DFT results

wurtzite Ga0.75Sc0.25N containing 16.7 at.% yttrium relative to total cations (fully relaxed, one Ga28Sc12Y8N48 SQS, uniform switching through the layered hexagonal (P6_3/mmc) structure) was studied in HSE06 on r²SCAN+rVV10 geometries, where its calculated E_gap (at the transition state) equals 2.42 eV. Within DFT-r2SCAN, S on O's site in bixbyite In2O3 (space group Ia-3) (in its lowest form at each charge) (remark: not checked against measurements) is found to have an Ω_rel at q = 0 of 13.8 Å3, a lowest (most negative or least positive) strain derivative of the formation energy among defect orientations, (001) biaxial tension, q = 0 of -171 meV/%, an upper bound over defect orientations of the formation energy change per unit tensile biaxial strain in the (001) plane, defect charge 0 of -108 meV/%, a dE_f/dε for uniaxial stress ∥ [110] (ε > 0 in tension, q = 0, min. over orientations) of -101 meV/% and a highest slope of formation energy vs. tensile strain among defect orientations, uniaxial stress along [110], charge 0 of -7 meV/%. Within HSE06-D3//r²SCAN+rVV10, NMe3 adsorbed on amorphous Si2N2O with 1.7 NH2, 3.4 OH and 3.4 NH per nm² (coverage 0.85 per nm², intact) (remark: not checked against measurements; one small patch, and a learned potential made the glass; the surface is metastable, as it has a lower form) is found to have an E_ads (negative for stable adsorption) of -0.64 eV. Within ωB97X-D3(BJ), gaseous CoS2 (name: cobalt disulfide) (remark: a ground state's spin is unsure) is found to have a charge on the Co atom from Hirshfeld population analysis (HPA) of 0.37 e, a Hirshfeld partial charge on each sulfur atom of -0.19 e, a Hirshfeld spin population ρ_spin(Co) of 2.83 and a Hirshfeld spin density on each sulfur atom of 1.08. Within a collision-limit estimate on ωB97M(2)//PBE0-D3(BJ), the gas-phase reaction ScBr3 → ScBr2 + Br (remark: not checked against measurements) is found to have an upper limit of log10 k∞ (k∞ in s⁻¹) at 200 °C of -30.0, an upper limit of log10 k∞ (k∞ in s⁻¹) at 300 °C of -21.8 and an upper limit of log10 k∞ (k∞ in s⁻¹) at 400 °C of -16.0. Within r²SCAN on HSE06 geometries, the silicon vacancy in β-Si3N4 (charge -1, spin 1/2, about C1 symmetry, nucleus: N with 2 Si at 1.69 Å, with the most spin) is found to have a CQ(¹⁴N) of 5.03 MHz and a spin-up minus spin-down electron count in the atom's Voronoi cell of 0.746 electrons. The reaction HfCl4 → HfCl3* + Cl* at a full inhibitor layer of hexafluoroacetylacetone (enol) (bound by Hhfac → C5HO2F6* + ½ H2; 2.0 per nm²), less one molecule per cell, on bare W(110) surface (at a gas pressure of 10 Pa, in a 1.48 nm² simulation cell) was studied in transition-state theory on r²SCAN+rVV10 (remark: not checked against measurements; the product can fall back, so it assumes a further step that takes 1 s; with estimated vibrations), where its common logarithm of the net per-site reaction rate in s⁻¹ at 150 °C, competition from other reactions ignored equals 3.0, its common logarithm of the net per-site reaction rate in s⁻¹ at 250 °C, competition from other reactions ignored equals 2.5 and its common logarithm of the net per-site reaction rate in s⁻¹ at 350 °C, competition from other reactions ignored equals 2.2. An In atom (bonded to 6 O at 2.12 to 2.41 Å) in non-crystalline In-Zn oxide of metal composition In:Zn = 2:1 (defect-free, melt-quenched sample 1) was studied in r²SCAN with semicore states (remark: such values missed their lab check, which had only other elements; a learned potential made the glass), where its ¹¹⁵In NQCC (C_Q) equals -208 MHz. CH3C(CH2)CH2* → CH3C(CH)CH2* + H* on Al/Ir-terminated IrAl(110) was studied in rev-vdW-DF2 (remark: this method missed its lab check), where its activation barrier relative to the adsorbed reactant equals 0.71 eV. Within rev-vdW-DF2//r²SCAN+rVV10, the reaction Cl* + H* → HCl(g) (recombinative desorption) at neighbouring atoms of two dimers in one row (Ge-Cl and Ge-H) on otherwise clean Ge(001) surface in its 2×1 reconstruction under +1.5% in-plane strain (2.64 nm² surface cell) (remark: r2SCAN+rVV10 missed its lab check on barriers) is found to have an activation barrier of 1.20 eV, a reverse reaction barrier relative to the adsorbed product state of 0.04 eV and an overall activation energy, largest rise from any state to a later one, with desorption included of 1.48 eV. The N adatom on the (111) surface of Cu (space group Fm-3m) (fcc-hollow adsorption of N midway between close-packed steps (type B, triangular microfacet), 3-fold coordinated by terrace Cu, N–N spacing 7.6 Å in the step direction, unreconstructed vicinal (332) with 11.7 Å terraces) was studied in DFT-PBEsol, where its perpendicular distance d⊥ above the bulk-terminated terrace equals 1.01 angstrom and its shortest nitrogen-copper distance equals 1.82 angstrom. Within r²SCAN ΔSCF, an In atom (with a share of the trapped electrons; neighbours O at 2.11, 2.22, 2.23 and 2.42 Å; nearest metal Zn at 2.56 Å; 2.94 Å from the defect) at an O vacancy holding one H (charge -1; as H on metal; the missing O was bonded to 2 In and 2 Zn; nearest metals Zn at 1.5 Å, Zn at 2.1 Å, In at 2.5 Å, In at 2.5 Å and In at 2.9 Å) in amorphous In-Ga-Zn oxide (In:Ga:Zn = 2:1:1) (remark: not checked against measurements; a learned potential made the glass; it may ionize in a larger cell; metals trap two of the electrons, and in HSE06 such forms are almost never as stable as charge +1; includes a lasting rearrangement of the glass; without the cell's charged background, about 0.2 eV higher per unit of positive charge) is found to have a ΔBE(In 3d) relative to the In mean in the defect-free film of -0.32 eV. the Al–Ru pair (neutral atoms, isolated) (lowest-energy spin-unrestricted solution found) was studied in scalar-relativistic MP2 (remark: unlike r2SCAN's), where its net number of unpaired spins at a separation of 2 Å equals 3. Within r²SCAN ΔSCF on r²SCAN+rVV10 geometries, a surface Ti atom (bonded to 8 Si, and to In of the adsorbate; 0.1 Å below the adsorbate-free surface's top heavy atom) beside reacted InMe3 (split into C2H6In (on Si and Ti) and CH3 (on Si)) on bare TiSi2 (001) substrate (C54 phase) (θ = 0.64 nm⁻²) (remark: its lab check passed, but had no case like this; the thin slab distorts; the surface is metastable, as it has a lower form; its calibration, in a metal, may not carry over; other products may be lower) is found to have a Ti 2p3/2 core-level binding energy relative to EF (calibrated against one experimental peak) of 453.83 eV. Within DFT-r2SCAN, germanium-site hafnium in rutile GeO2 (space group P4_2/mnm) (neutral charge state) is found to have a Hf off-centering distance d_off of 0.00 angstrom. Within CCSD(T)//ωB97X-D3(BJ), gaseous CoH(CO) (name: carbonylhydridocobalt) (remark: not checked against measurements) is found to have a vertical ionization energy of 8.72 eV, an EA_v of 0.99 eV, an electron affinity (adiabatic) of 1.34 eV and a VDE of the anion of 1.46 eV. the electron-induced dipolar dissociation of gaseous AlH2(OSiH3) into AlH2⁺ and SiH3O⁻ was studied in r²SCAN-D4//ωB97X-D3(BJ) (remark: not checked against measurements), where its 0 K thermochemical threshold energy equals 9.74 eV. Within r²SCAN+rVV10//rev-vdW-DF2, the reaction CHCHCO* → C2H2* + CO* on Rh(211) (remark: not checked against measurements; the slab's lower magnetic state isn't used) is found to have an energy of reaction with all species adsorbed separately of -1.07 eV. a 3-layer stack of GaSe in AbbA CaaC AccA stacking (sites labeled bottom to top, uppercase for anions and lowercase for cations) was studied in r²SCAN+rVV10, where its in-plane lattice parameter a constrained to the monolayer value equals 3.751 angstrom. O vacancy in low-density a-InGaZnO4 (density 5.53 g/cm³) (averaged over 4 O sites, each coordinated by 1 In, 1 Ga and 1 Zn) was studied in DFT-HSE06 (remark: a learned potential made the glass; probably too shallow; leaves out levels buried in the valence band; some of its traps are shallow in r2SCAN, and may ionise in a larger cell), where its position of the filled Kohn-Sham defect state relative to the CBM, q = 0 equals -1.31 eV. Y3Os8B6 (space group Fmmm) (c > b > a) was studied in DFT-r2SCAN, where its length of lattice vector a equals 5.499 angstrom, its unit cell dimension b equals 9.508 angstrom and its unit-cell parameter c equals 17.641 angstrom. Experiment gives Y3Os8B6 (Fmmm) a = 5.479, b = 9.514, c = 17.697 Å (single crystal, 295 K, single-crystal X-ray diffraction, on the paper's own axes). An O atom (bonded to 1 In, 1 Ga and 2 Zn; 3.54 Å from the defect) at an O vacancy holding two H (charge +2; as one H on metal and a hydroxyl; the missing O was bonded to 2 In and 2 Zn; nearest metals Zn at 1.8 Å, In at 2.1 Å, In at 2.4 Å, Zn at 3.0 Å and Ga at 3.4 Å) in amorphous In-Ga-Zn oxide (In:Ga:Zn = 1:1:2) was studied in DFT-r2SCAN (remark: not checked against measurements; a learned potential made the glass; without the cell's charged background, about 0.2 eV higher per unit of positive charge; with the core hole its sign may differ), where its O 1s BE shift (initial state only) vs. mean O BE of the defect-free film equals 0.37 eV and its initial-state O 1s core-level shift (CLS) from the same atom's binding energy in the pristine structure equals 0.14 eV. gaseous Al(C2H5)2(hfac) (10 Pa in 100 Pa of N2, hfac: hexafluoroacetylacetonate) was studied in unimolecular rate theory on r²SCAN-D4//PBE0-D3(BJ) (remark: the same calculation in ωB97M-V missed its lab check on main-group rates; faster routes may be missing), where its common logarithm of the upper bound to the total one-step unimolecular thermal decomposition rate in s⁻¹ at 100 °C equals -9.5, its common logarithm of the upper bound to the total one-step unimolecular thermal decomposition rate in s⁻¹ at 200 °C equals -3.2, its common logarithm of the upper bound to the total one-step unimolecular thermal decomposition rate in s⁻¹ at 300 °C equals 0.9, its common logarithm of the upper bound to the total one-step unimolecular thermal decomposition rate in s⁻¹ at 400 °C equals 3.8 and its temperature where the upper bound to the summed rate of one-step unimolecular decomposition pathways equals 0.01 s⁻¹ equals 225 °C. gaseous InF(OH) (name: fluoro(hydroxo)indium) was studied in ωB97X-D3(BJ), where its vibrational wavenumber in the harmonic approximation (mode 1 out of 6, lowest first) equals 130 cm⁻¹, its vibrational wavenumber in the harmonic approximation (mode 2 out of 6, lowest first) equals 277 cm⁻¹, its vibrational wavenumber in the harmonic approximation (mode 3 out of 6, lowest first) equals 556 cm⁻¹, its vibrational wavenumber in the harmonic approximation (mode 4 out of 6, lowest first) equals 575 cm⁻¹, its vibrational wavenumber in the harmonic approximation (mode 5 out of 6, lowest first) equals 772 cm⁻¹ and its vibrational wavenumber in the harmonic approximation (mode 6 out of 6, lowest first) equals 3879 cm⁻¹. gaseous RuOF3 (name: trifluorooxoruthenium) was studied in B2GP-PLYP-D3(BJ)//ωB97X-D3(BJ) (remark: not checked against measurements; a ground state's spin is unsure), where its electron affinity (adiabatic) equals 3.39 eV and its VDE of the anion equals 3.65 eV. Within transition-state theory on optB88-vdW//r²SCAN+rVV10, methoxo(methyl)bis(methylcyclopentadienyl)hafnium adsorbed on a full inhibitor layer of pyridine (bound by pyridine → pyridine*; 2.5 per nm²), less one molecule per cell, on bare Ru(0001) surface (at a gas pressure of 10 Pa, in a 1.57 nm² simulation cell) (remark: not checked against measurements; with estimated vibrations) is found to have a lg θeq for molecular adsorption at 250 °C, with no reactions considered of -4.1. The reaction O-H* + Hf(NMe2)4 → O-Hf(NMe2)3* + HNMe2 (Hf(NMe2)4 = tetrakis(dimethylamido)hafnium) at a full inhibitor layer of (3-aminopropyl)triethoxysilane (bound by APTES + H* → SiC7H18NO2* + C2H6O; 1.4 per nm²) on amorphous SiO2 with 4.1 OH per nm² (1.45 nm² cell) was studied in optB88-vdW//r²SCAN+rVV10 (remark: not checked against measurements; from a constrained structure, not a true saddle; one patch of a glass that a learned potential made; the slab has a lower form), where its transition-state energy referenced to the reactants at infinite separation equals -0.55 eV and its activation barrier from the adsorbed state equals 0.41 eV. Within RPBE, an O vacancy near the interface of SiO2 on the (0001) and (000-1) faces of 4H-SiC (0.4 Å into the amorphous SiO2 from interface 2, the C face, (000-1), of 4H-SiC against SiO2, total charge 0, reaction: Si-C + H2 → Si-H + H-C) (remark: one path at one site in one model; not checked against measurements) is found to have an Ea (forward) of 0.67 eV, an activation energy of the reverse reaction of 2.68 eV and an EFS − EIS of -2.01 eV. Interstitial magnesium in ZB GaAs (in the q = +2 charge state) was studied in DFT-r2SCAN, where its Mg–As distance to the 4 nearest As neighbors equals 2.54 angstrom, its Mg–As stretching force constant for the 4 nearest As neighbors equals 4.4 eV/Å², its Mg–Ga distance to the 6 nearest Ga neighbors equals 2.96 angstrom and its Mg–Ga stretching force constant for the 6 nearest Ga neighbors equals 1.7 eV/Å². HF adsorbate on the silicon-terminated (112) face of tetragonal-phase MoSi2 was studied in detailed balance with unit sticking on rev-vdW-DF2 (remark: this method missed its lab check on binding energies), where its log10 k_des(200 °C) in s⁻¹ equals 11.4, its log10 k_des(300 °C) in s⁻¹ equals 11.7 and its log10 k_des(400 °C) in s⁻¹ equals 11.9. anatase TiO2 with 1 Mg for Ti and 2 F for O in 8 formula units (lowest arrangement found, stress-free) was studied in r²SCAN+rVV10 (remark: this method missed its lab check; these methods wrongly put other TiO2 phases below rutile), where its energy with the rutile phase taken as zero equals 55.8 meV per formula unit. Within DFT-HSE06, a regular Si-Si bond with added H near the interface of Si4O5N2 on Si(001) (1.0 Å deep in Si, measured from interface 1) (remark: one site in one model; the defect moves or rebonds away from this site; this method missed its lab check) is found to have a Fermi-contact term A_iso for Si-29, atom of highest spin density, q = 0 of -119.0 MHz.